Computed values

YCu5Sb (P4/mmm) was studied in optB88-vdW, where its density of states within about 0.2 eV of the Fermi level equals 0.509 states/eV per atom.
In experiments on unstrained WN2 (R-3m), the volume is 13.18 Å³/atom (diffraction). WN2 (P-6m2) (+1.2% biaxial strain in the (10-10) plane) was studied in PET-OMAD-S (machine-learned potential), where its volume equals 10 Å³ per atom.